[HSE] titanium vanadium molybdenum oxide TiVMo₂O₆ (R3, rhombohedral) (remark: doubtful): calculated band gap = 1.01 eV
[DD-r2SCANH] cesium rubidium bromide Cs₃RbBr₄ (Cmmm, orthorhombic): calculated band gap = 7.41 eV
[DD-PBE0] rubidium lead zinc fluoride Rb₂PbZnF₆ (Fm3̄m, cubic), pressure: 2.5 GPa: calculated band gap = 7.41 eV
[HSE] SnGe6Si (I-4), +1% biaxial strain in the (001) plane: calculated band gap = 0.59 eV
[evGW0@r2SCAN] CaAlSiN₃ (CASN) (P2₁, monoclinic): calculated band gap = 5.56 eV [observed: CaAlSiN3 (orthorhombic, Cmc21): band gap 4.91 eV]
[HSE] AgZrPO₅ (C2/c, monoclinic): calculated band gap = 4.70 eV
[OFR2] intermetallic HfTiMnPt (P4mm, tetragonal): calculated band gap = 0.00 eV
[r2SCAN+rVV10] intermetallic PdAuAgIn (I4̄m2, tetragonal): calculated band gap = 0.00 eV
[HSE] Al₂PSb (R3m, rhombohedral), +2.25% axial strain in the [0001] direction: calculated band gap = 0.91 eV
[LDA] Ga2Al3As5 (I-4m2): calculated band gap = 1.30 eV
[DD-r2SCANH] HfSe2 (I-42d): calculated band gap = 3.22 eV [observed: HfSe2 (CdI2-type layered hexagonal, P-3m1): band gap 1.22 eV (single crystal, 300 K, optical absorption)]
[AM05] zircon-type ZrSiO₄: calculated band gap = 4.63 eV [observed: band gap 6.5 eV (body-centred tetragonal, approximate experimental value)]
[DD-r2SCANH+SOC] InGaZnO₄ (IGZO) (R3m, rhombohedral), +1.5% axial strain along [11̄00] at fixed cross-section: calculated band gap = 3.92 eV [observed: unstrained InGaZnO4 (R-3m): band gap 3.5 eV (single crystal)]
[r²SCAN] copper nickel aluminum phosphide CuNi₄AlP (P4/mmm, tetragonal), at the lattice parameters of PdNi₄AlP: calculated band gap = 0.00 eV
[r2SCANh+SOC] PbZrP₂O₈ (P3̄m1, trigonal), at the lattice parameters of BaZrP₂O₈: calculated band gap = 4.41 eV
[HSEsol] hafnium tantalum nitride Hf₃TaN₃ (R3m, rhombohedral): calculated band gap = 0.00 eV
[OFR2] CrB-type zirconium monosilicide, +1% equibiaxial strain in (010): calculated band gap = 0.00 eV [observed: unstrained ZrSi (B27, Pnma): band gap 0 eV (metallic, no gap)]
[HISS] Cu₂InAlTe₂Se₂ (P1, triclinic): calculated band gap = 1.98 eV
[HSE] Zr3IrAu2Zn3 (P-62m), on the lattice of Zr3IrNi2Zn3: calculated band gap = 0.00 eV
[HISS] indium gallium phosphide InGaP₂ (R3̄m, rhombohedral): calculated band gap = 0.95 eV [observed: InGaP2 (phase not stated): band gap 1.83 eV (p-type layer in tandem cell)]
[HISS+SOC] Co2NbSi2 (I4/mmm): calculated band gap = 0.00 eV
[GW (G0W0 from r2SCAN)] ZnIn₂Se₄ (zinc indium selenide) (P4̄2m, tetragonal), +2% equibiaxial strain in (001): calculated band gap = 1.92 eV [observed: unstrained ZnIn2Se4 (defect chalcopyrite, I-4): band gap 1.82 eV (photoelectric)]
[MVS] GaAl₂SbAs₂ (Imm2, orthorhombic): calculated band gap = 1.71 eV
[HSEsol] mercury bismuth phosphide HgBiP (P3m1, trigonal), at the lattice parameters of HgSbP: calculated band gap = 0.00 eV
[GW (G0W0 from r2SCAN)] B5P2AsBi2 (C2), at 10 GPa: calculated band gap = 1.48 eV
[HSE] Mg₄Hg₃S₆Se (R3m, rhombohedral), pressure: 1 GPa: calculated band gap = 1.10 eV
[SCAN] copper cadmium gallium telluride CuCd₂GaTe₄ (I4̄, tetragonal): calculated band gap = 0.50 eV
[DD-r2SCANH] Mg3Zn2Se5 (R-3m): calculated band gap = 1.81 eV
[revPBE0] cesium lanthanum silver bromide Cs₂LaAgBr₆ (Fm3̄m, cubic): calculated band gap = 5.50 eV
[HSE] intermetallic Ru₅Rh (P6̄2m, hexagonal): calculated band gap = 0.00 eV
[DD-RSH-CAM] In3AlP3As (Amm2), -1.2% biaxial strain in the (010) plane: calculated band gap = 1.76 eV
[HSE] La₄N₂S₂Se (C2/m, monoclinic): calculated band gap = 2.18 eV